Q: What does HSE06 hybrid DFT give for V2MoSi [Ama2] (remark: doubtful: it includes the strain energy of another functional's geometry)?
A: The formation enthalpy is -0.57 eV/atom.

Q: What does PET-OMAD-S (machine-learned potential) give for monoclinic ordered MgTe0.75S0.25 [Cm, monoclinic]?
A: The volume is 30.2 A^3/atom.

Task: estimate the DFT (PBEsol) result for the neutral Zr vacancy in trigonal ZrNb2MoN4 [P3m1, trigonal] (32 atoms per supercell, pure elements as reference).
Answer: formation energy 1.26 eV

Q: What does r²SCAN+rVV10 give for the (110) tetragonal RuIrO4 surface [I4_1md, tetragonal] (slab thickness = 11.2 Å)?
A: The density of electronic states g(E) within roughly 0.2 eV on either side of the Fermi level is 0.616 states/eV per atom.

Task: estimate the DFT (PBEsol) result for the neutral N vacancy in tetragonal Sr2NiAuN [P4/mmm, tetragonal] (30 atoms per supercell, pure elements as reference).
Answer: formation energy 3.10 eV

Q: What does DFT-LDA give for orthorhombic ordered ZrS1.5Se0.5 [Pmn2_1, orthorhombic]?
A: The electron band mass is 0.67 m_e.

Task: estimate the r2SCAN meta-GGA result for a Se substitutional on Te (site 1 of 3) in triclinic ordered Sc2S0.5Te2.5 [P-1, triclinic] (1/15 substitution).
Answer: lattice constant a 3.998 Å, b 8.113 Å, c 9.020 Å, average distance from the dopant site to its 4 nearest neighbors 2.736 Å and relative change in volume per atom -1.371 %

Task: estimate the r2SCAN meta-GGA result for the (110) surface of Sc3Ni2Ga [P4/mmm] (9.0 Å film).
Answer: WF 3.58 eV

Q: What does DFT (PBEsol) give for a Sr substitutional on La (7-fold site) in rhombohedral La4Ni3Pb4 [R3, rhombohedral] (1/12 substitution)?
A: The density of electronic states g(E) within roughly 0.4 eV on either side of the Fermi level is 0.758 states/eV per atom.

Q: What does r2SCAN meta-GGA give for the (010) surface of TiV2WN2 [Imm2] (8.4 Å film)?
A: The density of electronic states g(E) within roughly 0.2 eV on either side of the Fermi level is 0.809 states/eV per atom.

Q: What does r2SCAN meta-GGA give for Zn substituting for Hg in HgCr2O4 [Fd-3m] (1 in 4)?
A: The total spin moment ms of the cell is 24 Bohr magnetons and the maximum local spin moment is 2.918 Bohr magnetons.

Q: What does DFT (PBEsol) give for the neutral Y vacancy (site 3 of 3) in monoclinic Y5HfN6 [C2/m, monoclinic] (36 atoms per supercell, pure elements as reference)?
A: The formation energy is 5.90 eV.

Q: What does r2SCAN meta-GGA give for the (001) monoclinic Ca2W2N5 surface [C2/m, monoclinic] (slab thickness = 5.7 Å)?
A: The density of electronic states g(E) within roughly 0.2 eV on either side of the Fermi level is 0.301 states/eV per atom.

Task: estimate the HSE06 hybrid DFT result for the (110) tetragonal HfTiAuCu surface [P4mm, tetragonal] (slab thickness = 4.6 Å) (remark: doubtful: it includes the strain energy of another functional's geometry).
Answer: surface energy γ 1.77 J m-2

Q: What does r²SCAN+SOC give for the (110) tetragonal TiTa4Nb5 surface [P4/mmm, tetragonal] (slab thickness = 9.3 Å)?
A: The density of electronic states g(E) within roughly 0.2 eV on either side of the Fermi level is 1.397 states/eV per atom.

Q: What does HSEsol give for CuFe2Ge2 [Pmma]?
A: The density of electronic states g(E) within roughly 0.4 eV on either side of the Fermi level is 0.287 states/eV per atom, the near-EF spin polarization is -18.55 % and the maximum local spin moment is 2.709 Bohr magnetons.

Task: estimate the r2SCAN meta-GGA result for the (001) monoclinic ZrSnO4 surface [C2/c, monoclinic] (slab thickness = 7.6 Å).
Answer: surface energy γ 1.26 J m-2

Q: What does HSE06 hybrid DFT give for a neutral Al interstitial in Al4NAs3 [C2] (48-atom cell)?
A: The density of electronic states g(E) within roughly 0.4 eV on either side of the Fermi level is 0.059 states/eV per atom.

Q: What does WC give for the (110) surface of Ba3SrCa2 [P4/mmm] (9.9 Å film)?
A: The density of electronic states g(E) within roughly 0.2 eV on either side of the Fermi level is 1.155 states/eV per atom.

Task: estimate the DFT-LDA result for cubic MnFeAl2 [Fm-3m, cubic].
Answer: net magnetic moment μ 0.64 μ_B/atom
As measured, MnFeAl2 (alloy, Pm-3m) has a saturation moment per atom of 0.4725 μB (5 K, vibrating sample magnetometry).

Q: What does DFT-LDA give for Fe3Al2Si [P63/mmc]?
A: The density of electronic states g(E) within roughly 0.4 eV on either side of the Fermi level is 0.695 states/eV per atom, the near-EF spin polarization is -30.83 % and the maximum local spin moment is 1.384 Bohr magnetons.

Q: What does PET-OMat-S (machine-learned potential) give for Al2Ga2PAs2Sb [P1]?
A: The formation enthalpy is -0.34 eV/atom.

Q: What does HSE06 hybrid DFT give for the (100) monoclinic Cu7Al3 surface [C2/m, monoclinic] (slab thickness = 6.4 Å) (remark: doubtful)?
A: The density of electronic states g(E) within roughly 0.2 eV on either side of the Fermi level is 0.327 states/eV per atom.

Q: What does TASK give for a (11-20) film of RbBS2 (about 8 Å thick)?
A: The ionisation energy is 4.13 eV.

Q: What does DFT (PBEsol) give for an isolated sheet of TaMoS2Te2 (remark: doubtful)?
A: The WF is 4.87 eV.

Q: What does PBEsol+SOC give for the (10-10) trigonal Sr2Ni3 surface [P-3m1, trigonal] (slab thickness = 3.5 Å)?
A: The net magnetic moment μ is 0.27 μ_B/atom.

Task: estimate the HSE06 hybrid DFT result for the (110) surface of Ti3IrO [Cmcm] (8.6 Å film).
Answer: calculated E_gap 0.00 eV

Q: What does PET-OMAD-S (machine-learned potential) give for orthorhombic PtAu [Pmmn, orthorhombic]?
A: The K0 is 210 GPa.

Q: What does r²SCAN+D3(BJ) give for monoclinic TaS5 [P2_1/m, monoclinic]?
A: The volume is 21.3 A^3/atom.

Task: estimate the r2SCAN meta-GGA result for the (100) orthorhombic BiInSe3 surface [Pnma, orthorhombic] (slab thickness = 14.7 Å).
Answer: calculated minimum direct band gap 1.394 eV

Task: estimate the DFT-LDA result for a neutral interstitial H atom in cubic Y2ZnIn [Fm-3m, cubic] (supercell size: 32 atoms).
Answer: density of electronic states g(E) within roughly 0.4 eV on either side of the Fermi level 0.667 states/eV per atom

Q: What does HSE06 hybrid DFT give for rhombohedral La2CoRhO6 [R-3, rhombohedral] (remark: doubtful: it includes the strain energy of another functional's geometry)?
A: The formation enthalpy is -2.34 eV/atom.